Sn3Ge8Si3 (P1, no. 1), Pb_Si center (next to 4 Ge), site fraction 1/6 by DFT-LDA => substitution energy 0.4 eV
Sb3Te2S (P-3m1), neutral Sb vacancy (site 2 of 3), 48-atom cell, from the pure elements by DFT-LDA (remark: doubtful: it includes the strain energy of another functional's geometry) => ΔEf 1.7 eV
MgPt7 (Fm-3m, no. 225) by DFT (r2SCAN) => length of lattice vector a 7.868 Å [experimental value: a = 7.824 Å (cubic)]
Zr2Ta2Rh (I4/mmm) by DFT (r2SCAN) => electronic density of states near the Fermi level (within about 0.2 eV) 0.952 states/eV per atom
W2Mo3Se10 (Cm, no. 8), 2D sheet, 1L nanosheet by HSE06+D3(BJ) => ionisation energy 5.6 eV
PtGe2 (Pnnm, no. 58) by HSEsol => electronic density of states near the Fermi level (within about 0.4 eV) 0.297 states/eV per atom
Ag2In3 (100) (C2/m, no. 12), film thickness 13.5 Å by r2SCAN+rVV10 => electronic density of states near the Fermi level (within about 0.2 eV) 0.358 states/eV per atom
Ta2Co2AlSb (110) (I-42d, no. 122), film thickness 10.2 Å by r2SCAN+rVV10 => EA 4.4 eV
Sr2GeO4 (P21/c), P substituting for O (site 1 of 4), 1 in 16 by hybrid DFT (HSE06) => calculated largest gap near EF 1.760 eV, calculated E_gap (HOMO-LUMO) 1.760 eV, net magnetic moment of the simulation cell (spin only) 1 Bohr magnetons, largest local magnetic moment (spin contribution) 0.402 Bohr magnetons
TiVO4, (010)-oriented film, ~8 Å thick ({100} of the parent tetragonal lattice) by HSE03 (remark: doubtful) => EA 4.4 eV
CdHgS2 (I-42d), (110) surface, 4.1 Å film by r2SCAN+SOC => ionisation energy 5.9 eV
Nb4Sn3 (101) (I4/mmm, no. 139), film thickness 7.0 Å by HISS => WF 3.7 eV
Zr4MnRh3 (P4/mmm, no. 123), Hf_Zr center (8-fold site), site fraction 1/16 by MACE-MPA-0 (machine-learned potential) => substitution energy -0.3 eV
Ta4W3 (Cm, no. 8) by EAM (force field) => incompressibility 234 GPa
Hg3ZnSe2Te2 (R3m, no. 160) by r2SCAN+rVV10 (remark: doubtful: it includes the strain energy of another functional's geometry) => enthalpy of formation -0.3 eV atom⁻¹
LaRhSb2 (P4/nmm, no. 129) by hybrid DFT (HSE06) (remark: doubtful: it includes the strain energy of another functional's geometry) => enthalpy of formation -1.0 eV atom⁻¹
Mn2PtNi6 (C2/m) by DFT (r2SCAN) => electronic density of states near the Fermi level (within about 0.4 eV) 0.770 states/eV per atom, spin polarization around the Fermi energy -49.89 %, largest local magnetic moment (spin contribution) 3.647 Bohr magnetons
Sr2Pt2GaAl (C2/c, no. 15), Vac_Ga (q = 0) center, calculated in a cell of 24 atoms by BEEF-vdW => electronic density of states near the Fermi level (within about 0.4 eV) 0.531 states/eV per atom
MnNi2Zn (110) (Fm-3m, no. 225), film thickness 8.0 Å by DFT (r2SCAN) => WF 4.6 eV
Zr2Ir3In2 (Cm, no. 8) by hybrid DFT (HSE06) => calculated band gap 0.0 eV
Fe5CoNi4 (P4/m) by HISS (remark: doubtful: the cells may be in different spin or electronic states, so their differences needn't come from the stated change) => net spin moment 2.0 μB/atom
Al2GeO5 (Cmcm) by DFT (r2SCAN) => cell volume per atom 10 Å^3/atom
Cs2Ag2TiS4 (P42/mcm, no. 132), Sb_Ti center, site fraction 1/4 by DFT (r2SCAN) => calculated largest gap near EF 0.797 eV, calculated E_gap (HOMO-LUMO) 0.342 eV [experimental value: undoped Cs2Ag2TiS4 (P42/mcm): band gap 2.44 eV (optical absorption)]
Au6AgIn3 (P21/m, no. 11), Au_In (q = 0) center (next to 1 Ag and 8 Au), relative to the pure elements, supercell of 40 atoms by DFT (r2SCAN) => ΔEf 0.7 eV
TiRuRhZn (110) (F-43m, no. 216), film thickness 6.4 Å by hybrid DFT (HSE06) => electronic density of states near the Fermi level (within about 0.2 eV) 0.374 states/eV per atom
PdSe2 (Pa-3), Ga substituting for Pd, 1 in 8 by hybrid DFT (HSE06) => electronic density of states near the Fermi level (within about 0.4 eV) 0.445 states/eV per atom
Ba3InSb2O9 (P-3m1), Cs substituting for Ba (site 1 of 2), 16.7% Cs by r2SCAN+D3(BJ) => electronic density of states near the Fermi level (within about 0.4 eV) 0.035 states/eV per atom
Ta2Ni3 (P4/nmm, no. 129) by HISS => electronic density of states near the Fermi level (within about 0.4 eV) 0.298 states/eV per atom
BaCaMgAu2 (I-4m2), neutral Ca vacancy, 25-atom cell, from the pure elements by hybrid DFT (HSE06) (remark: doubtful: it includes the strain energy of another functional's geometry) => ΔEf 0.9 eV
MgCdS2 (010) (Pmc21, no. 26), film thickness 7.0 Å by DFT (r2SCAN) => specific surface energy 0.4 J m⁻²
TiPt8 (100) (I4/mmm, no. 139), film thickness 8.3 Å by PET-OMAD-S (machine-learned potential) => specific surface energy 2.4 J m⁻²
Cs2TlTiCl6 (Fm-3m, no. 225), Zr_Ti center, site fraction 1/4 by CAM-B3LYP => net magnetic moment of the simulation cell (spin only) 4 Bohr magnetons, largest local magnetic moment (spin contribution) 1.147 Bohr magnetons